Calculated properties

[PET-MAD-S 1.6 (machine-learned potential)] TaNi2B4 [Immm], at 4.5 GPa: mean atomic volume = 8 Å^3/atom
[PET-MAD-S 1.6 (machine-learned potential)] RhIn2 [Fm-3m]: mean atomic volume = 21 Å^3/atom
[DFT (r2SCAN)] CdSnSTe [P4/mmm, No. 123], under an applied pressure of 2 GPa: mean atomic volume = 26 Å^3/atom
[r2SCAN+D3(BJ)] C₃H₂₀N₄S₁₀ [Fmm2, No. 42], under an applied pressure of 1 GPa: mean atomic volume = 13 Å^3/atom
[SevenNet-l3i5+D3(BJ) (machine-learned potential)] C₂H₆Zn [P2₁/c, No. 14] (remark: doubtful: it relaxed to a cell whose proportions differ from the given one's by over 8%): mean atomic volume = 10 Å^3/atom; vs experimental value: volume = 10.61 Å³/atom (150 K, diffraction)
[DFT-PBEsol] TaMoAsBi [Imm2, No. 44]: mean atomic volume = 21 Å^3/atom
[PET-MAD-S 1.6 (machine-learned potential)] Ga₃AlNP₃ [R3m, No. 160]: mean atomic volume = 18 Å^3/atom
[DFT-PBEsol] ordered HgGeP₀.₅As₁.₅ [P1, No. 1], C2 configuration, 50% heteroatomic pairs: mean atomic volume = 24 Å^3/atom
[rVV10] Pb₇SiC₄ [P3m1, No. 156], under an applied pressure of 4 GPa: mean atomic volume = 23 Å^3/atom
[DFT-PBEsol] Mg2Sc6O [Fm-3m], at 1.5 GPa: mean atomic volume = 20 Å^3/atom
[MACE-MPA-0 (machine-learned potential)] CsAuZnSe₂ [Cmme, No. 67]: mean atomic volume = 31 Å^3/atom
[MACE-MPA-0 (machine-learned potential)] Co2PdSe4 [P-1], P-1 order: mean atomic volume = 18 Å^3/atom
[hybrid DFT (HSE06)] Lu3PdNi2 [P4/mmm]: mean atomic volume = 19 Å^3/atom
[DFT-PBEsol] Pb₃SSe₂ [C2/m, No. 12], C2/m atomic arrangement: mean atomic volume = 27 Å^3/atom
[DFT-PBEsol] MgCdZnSe3 [P63mc], at 6 GPa: mean atomic volume = 23 Å^3/atom
[DFT (r2SCAN)] Ti₄N₃SO [Cm, No. 8], (001) biaxial strain, ε = +1.6%: mean atomic volume = 12 Å^3/atom
[rev-vdW-DF2] Ge3PbC6 [R3m]: mean atomic volume = 12 Å^3/atom
[hybrid DFT (HSE06)] Sr₂HfPtO₆ [Fm3̄m, No. 225], under an applied pressure of 10 GPa: mean atomic volume = 12 Å^3/atom
[DFT-PBEsol] MgTi₂O₄ [Cmcm, No. 63]: mean atomic volume = 10 Å^3/atom
[DFT-PBEsol] In₂B₂Al₃Sb₇ [R3m, No. 160]: mean atomic volume = 27 Å^3/atom
[MACE-MPA-0 (machine-learned potential)] Na₄SO₅ [I4, No. 79]: mean atomic volume = 13 Å^3/atom
[hybrid DFT (HSE06)] AgGa₂PSe₂ [I4̄m2, No. 119], (001) biaxial strain, ε = +0.5%: mean atomic volume = 24 Å^3/atom
[MS0] SbTeO [I4/mmm, No. 139]: mean atomic volume = 22 Å^3/atom
[r2SCAN+rVV10] C2H5N3O3 [Cc], at 4 GPa: mean atomic volume = 7 Å^3/atom; vs experimental value: C2H5N3O3 (Cc) at ambient pressure: volume = 8.42 Å³/atom (77 K, diffraction)